DFT results

| Compound | Space group | System | Method | Remark | Result | measured |
|---|---|---|---|---|---|---|
| BaPbZr2O6 | P4/mmm, #123 | -1.5% uniaxial strain along [110] | PET-OMAD-S (machine-learned potential) | - | cell volume per atom 14.3 A^3/atom | - |
| ordered Ga2S1.5Te1.5 | Immm, #71 | at 2 GPa | LDA | - | cell volume per atom 20.5 A^3/atom | - |
| fcc copper | - | - | optB86b-vdW | - | second-order elastic constant C44 82.52 GPa; isotropic Poisson ratio (VRH) 0.341; longitudinal sound velocity vl (polycrystalline) 4.929 km/s; aggregate shear-wave velocity VS 2.424 km/s; Debye characteristic temperature from elastic data 357.0 K | C44 75.46 GPa (fcc, 300 K, resonant ultrasound spectroscopy), Poisson's ratio 0.35 (298 K), longitudinal speed of sound 4.7 km/s (polycrystal, 293 K), transverse speed of sound 2300 m/s (fcc), Debye temperature 344 K (fcc, 0 K, from elastic constants) |
| indium monosulfide (InS) | - | 2D sheet, -2.4% uniaxial strain along a shortest lattice vector | AM05 | - | ΔE vs. the undeformed cell 4.656 meV/atom; uniaxial stress (tension positive) -1.435 N/m | - |
| RhCuAl4 | P4/mmm, #123 | - | PBEsol | - | E_f -0.35 eV/atom | - |
| Ga5P2As2Sb | I-4m2 | +3.6% biaxial strain in the (001) plane | PBEsol | - | ΔE vs. the undeformed cell 19.00 meV/atom; average in-plane stress (σxx + σyy)/2 (tensile > 0) 3.644 GPa | - |
| Al3GaSb4 | P-43m | -1% biaxial strain in the (001) plane | PBE | - | ΔE vs. the undeformed cell 1.540 meV/atom; average in-plane stress (σxx + σyy)/2 (tensile > 0) -0.825 GPa | - |
| ZrP2S6 | Fdd2, #43 | on the lattice of TiP2S6 | PBEsol | - | mean NN distance 2.085 Å; ⟨d⟩ from the Zr site to its 6 NNs 2.544 Å | - |
| Al4PAs2Sb | I-42m | - | PBEsol | - | second-order elastic constant C13 53.35 GPa; second-order elastic constant C33 103.2 GPa; second-order elastic constant C44 48.98 GPa; isotropic Poisson ratio (VRH) 0.273; theoretical Vickers hardness (Hv, empirical model) 5.677 GPa; longitudinal sound velocity vl (polycrystalline) 5.782 km/s | - |
| wurtzite GaN | P63mc | +3% biaxial strain in the (11-20) plane | Stillinger-Weber (force field) | - | ΔE vs. the undeformed cell 24.41 meV/atom; average in-plane stress (σxx + σyy)/2 (tensile > 0) 11.11 GPa | - |
| WTeMoO9 | P3m1 | - | PBEsol | doubtful | directionally averaged hole effective mass (harmonic mean) 1.504 m_0 | - |
| Li2ScTa | Pmm2 | +0.75% uniaxial strain along [100] | r2SCAN | - | calculated energy gap 0.00 eV | - |
| ordered Sn0.4Ge0.2Si0.4 | R3m, #160 | - | LDA | - | cell volume per atom 25.1 A^3/atom | - |
| Ge2SSe | Amm2 | - | LDA | - | E_f -0.31 eV/atom | - |
| SnWO5 | Pmn21, #31 | +0.8% uniaxial strain along [001] | PBE | - | directionally averaged hole effective mass (harmonic mean) 2.375 m_0; ΔE vs. the undeformed cell 0.314 meV/atom; uniaxial stress (+ tensile, − compressive) 1.082 GPa | - |
| TiSiC2 | P-4m2, #115 | - | PBE | - | calculated energy gap 0.43 eV | - |